formula & space group & system & expt. & functional & remark & result \\
\hline
lithium niobate-type MgTiO₃ & - & +2% strain along the [112̄0] axis, no transverse cell relaxation & unstrained MgTiO3 (R-3): highest zone-centre phonon 714 cm⁻¹ (powder, 293 K, Raman spectroscopy) & r²SCAN & without LO-TO splitting & top zone-centre optical mode 783 cm^-1 \\
ordered Ga₀.₈Al₀.₂As & I4̄ & - & Ga0.8Al0.2As (alloy, F-43m): band gap 1.7 eV (film, host layers of quantum well solar cell) & HSE & - & computed E_g 1.66 eV \\
ordered Mo₀.₅W₀.₅S₃ & P4cc & - & - & rVV10 & - & CBM effective mass 0.41 m₀ \\
ordered Ga₀.₂Al₀.₈P & I4̄ & - & - & GGA-PBEsol & without LO-TO splitting & top zone-centre optical mode 436 cm^-1 \\
CsTl₂NbTe₄ & I4̄2m & - & - & PET-OMat-S+D3(BJ) (machine-learned potential) & - & enthalpy of formation -0.43 eV per atom \\
corundum V2O3 & R-3c & - & - & PBEsol+DMFT & - & maximum dynamically screened moment of a d shell in the paramagnetic state 1.083 μB; maximum equal-time d-shell moment 1.884 μB; quasiparticle mass enhancement factor m*/m_b 3.042 \\
CoNiGeSi₃ & R3m & -0.8% uniaxial deformation along [0001] & - & SevenNet-l3i5 (machine-learned potential) & - & mean atomic volume 13.5 Å³ per atom \\
famatinite-type In3GaAs4 & I-42m & - & - & GGA-PBEsol & - & mean atomic volume 26.8 Å³ per atom \\
Zn₂SiO₄ phase III & - & under biaxial strain of +1% in the (010) plane, other dimensions fixed & unstrained Zn2SiO4 (willemite, R-3): band gap 5.4 eV & DD-PBE0 & - & computed minimum direct band gap 6.277 eV \\
Pb3SnO & Pm-3m & - & - & LAK & - & density of states N(E) averaged over approximately E_F ± 0.2 eV 0.218 states/eV per atom \\
NaGaGeS₄ & I4̄ & - & - & r²SCAN & - & hole effective mass m_h* harmonically averaged over directions 0.896 m₀ \\
V₂FePd₅ & I4/mmm & - & - & GGA-PBEsol & - & density of states N(E) averaged over approximately E_F ± 0.2 eV 1.052 states/eV per atom; spin polarization ratio near the Fermi energy -19.18 %; Voigt–Reuss–Hill shear modulus 84.49 GPa; Hill-averaged Young's modulus 223.0 GPa; elastic stiffness c11 268.3 GPa; elastic stiffness c12 189.4 GPa \\
CdSe & P3₁21 & - & CdSe (P63mc): volume 28.05 Å³/atom (diffraction) & DFT-LDA & - & mean atomic volume 23.4 Å³ per atom \\
VAu₄ & C2/m & - & VAu4 (I4/m): saturation moment per atom 0.2 μB (0 K, approximate value, ordered alloy) & r2SCAN+SOC & - & net magnetization 0.00 μ_B/atom \\
BeCd2Se3 & Cc & - & - & DFT-LDA & - & hole effective mass m_h* harmonically averaged over directions 0.315 m₀ \\
K2ThSnSe4 & P2/m & - & - & GGA-PBEsol & - & hole effective mass m_h* harmonically averaged over directions 0.537 m₀; Voigt–Reuss–Hill shear modulus 19.92 GPa; Hill-averaged Young's modulus 50.21 GPa; ν_VRH 0.260; longitudinal wave velocity of the polycrystalline aggregate 3.472 km/s; transverse wave speed c_T in a polycrystalline solid 1.978 km/s \\